[DFT (PBEsol)] Mg₂HfSiO₆ in R3: formation energy = -3.0 eV per atom
[DFT (PBE)] MnMoGe₂ in P2₁: d_min(Ge–first shell) = 2.484 Å, maximum distance from Ge to its first-shell neighbors = 3.138 Å
[DFT (PBEsol)] wurtzite GaAs in P63mc, +3.6% uniaxial strain along [0001]: mean atomic volume = 23 A^3/atom; vs lab value: unstrained GaAs (F-43m): volume = 22.59 Å³/atom (diffraction)
[DFT (PBEsol)] PtAg₃ in Cmmm: mean atomic volume = 16 A^3/atom
[PET-MAD-S 1.6 (machine-learned potential)] lithium indate in I4₁/amd, (001) in-plane biaxial strain of -2.4%: strain energy per atom = 9.767 meV per atom, mean in-plane stress (negative in compression) = -5.898 GPa
[PBE+D3(BJ)] mitrofanovite Pt₃Te₄ in R3̄m, (0001) in-plane biaxial strain of +1.6%: mean atomic volume = 23 A^3/atom; vs lab value: unstrained Pt3Te4 (R-3m): volume = 23.21 Å³/atom (diffraction)
[DFT (PBE)] In₄SbAs₃ in P4̄3m: mean atomic volume = 31 A^3/atom
[DFT-LDA] AlB₅N₃P₃ in P3m1 (remark: doubtful: it includes the strain energy of another functional's geometry): formation energy = 0.1 eV per atom
[PET-OMat-S (machine-learned potential)] CoCuAl in P3m1: mean atomic volume = 12 A^3/atom
[PBE+D3(BJ)] W₄S₅Se₃ in Cm, -0.5% axial strain in the [001] direction: hole conductivity effective mass (directional harmonic mean) = 0.710 m0, strain energy per atom = 0.348 meV per atom, uniaxial stress σ (positive in tension) = -1.127 GPa
[PET-OMat-S (machine-learned potential)] GeSi₄ in R3m, sheared by +1.12% between the [112̄0] and [11̄00] axes: strain energy per atom = 0.547 meV per atom, τ = 0.718 GPa
[MACE-MPA-0+D3(BJ) (machine-learned potential)] PbAl₂SnO₆ in Imm2: mean atomic volume = 11 A^3/atom
[DFT (PBEsol)] PbSiGe2 in P3m1, on the lattice of SnSiGe2: D(E) averaged from about 0.4 eV below to about 0.4 eV above EF = 0.145 states/eV per atom
[MACE-MPA-0+D3(BJ) (machine-learned potential)] GaAl₂B₂As₅ in Imm2, -3% axial strain in the [100] direction: mean atomic volume = 18 A^3/atom
[SevenNet-0 (machine-learned potential)] Sn₂SbNbO₆ in Pmm2: mean atomic volume = 16 A^3/atom
[DFT (PBEsol)] BaCdN₂C₂S₂Cl₂ in Pm: formation energy = -0.6 eV per atom
[DFT-LDA] Be3B2O6 in P42/mnm, -3% uniaxial strain along [100]: computed lowest direct bandgap = 7.833 eV
[CHGNet 0.3.0 (machine-learned potential)] carbon, nanosheet, -1% in-plane biaxial strain: strain energy per atom = 6.257 meV per atom, avg. in-plane σ2D (tension > 0) = -3.866 N/m
[DFT (PBEsol)] SnHfO₃ in Pm3̄m (remark: doubtful): mean nearest-neighbour distance = 2.217 Å, average nearest-neighbor distance at the 6-coordinate Hf site = 2.047 Å
[PBE+D3(BJ)] hafnium trisulphide in P2₁/m, (001) in-plane biaxial strain of +4.5%: mean atomic volume = 21 A^3/atom
[PET-OMat-S (machine-learned potential)] Co₃PtSi₄ in R3 (remark: without LO-TO splitting): highest optical phonon frequency at Γ = 394 cm⁻¹
[DFT (PBEsol)] magnesium germanium nitride in P3m1, P = 8 GPa: lattice parameter a = 3.155 Å, c-axis length = 5.279 Å, ρ = 4.561 g/cm³, mean nearest-neighbour distance = 1.852 Å, maximum distance from N to its first-shell neighbors = 2.090 Å, ΔV/V0 = -4.994 %; vs lab value: MgGeN2 (Pna21) at ambient pressure: density = 4.41 g/cm³ (X-ray density, X-ray powder diffraction)
[PBE+D3(BJ)] SbSeBr in Pnma: mean atomic volume = 28 A^3/atom
[PBE+D3] InGaS₂ in P6̄m2: bulk elastic modulus = 35 GPa
[DFT (PBE)] Sm3NiGaS7 in P63: mean atomic volume = 21 A^3/atom
[DFT-LDA] indium gallium zinc oxide in R3m, -3% axial strain in the [0001] direction: ⟨ε⊥⟩ = 1.040 %
[DFT (PBEsol)] In₂AlAs₃ in P3m1, lattice fixed to that of In₂AlSb₃ (remark: doubtful): elastic stiffness constant C44 = 21.00 GPa, isotropic Poisson ratio (VRH) = 0.076, speed of sound (longitudinal, polycrystalline) = 3.355 km/s, polycrystalline transverse sound velocity = 2.272 km/s, Debye temperature derived from elastic moduli = 230.7 K
[DFT (PBE)] VZn₂Al in P4/mmm, (100) in-plane biaxial strain of -3%: mean atomic volume = 14 A^3/atom
[DFT (PBEsol)] hafnium germanate in Cmmm: bulk elastic modulus = 228 GPa; vs lab value: HfGeO4 (I41/a): bulk modulus = 242 GPa (high-pressure angle-dispersive powder X-ray diffraction)
[EAM (force field)] TiW₂Ta₂ in Cm, -3.6% axial strain in the [001] direction: strain energy per atom = 22.32 meV per atom, uniaxial stress σ (positive in tension) = -12.28 GPa
[DFT (PBE)] PdNiBi₂ in Amm2: net magnetization = 0.0 μB/atom
[SCAN] Sn₂Si₃CGe₄ in Imm2 (remark: doubtful: it includes the strain energy of another functional's geometry): formation energy = 0.3 eV per atom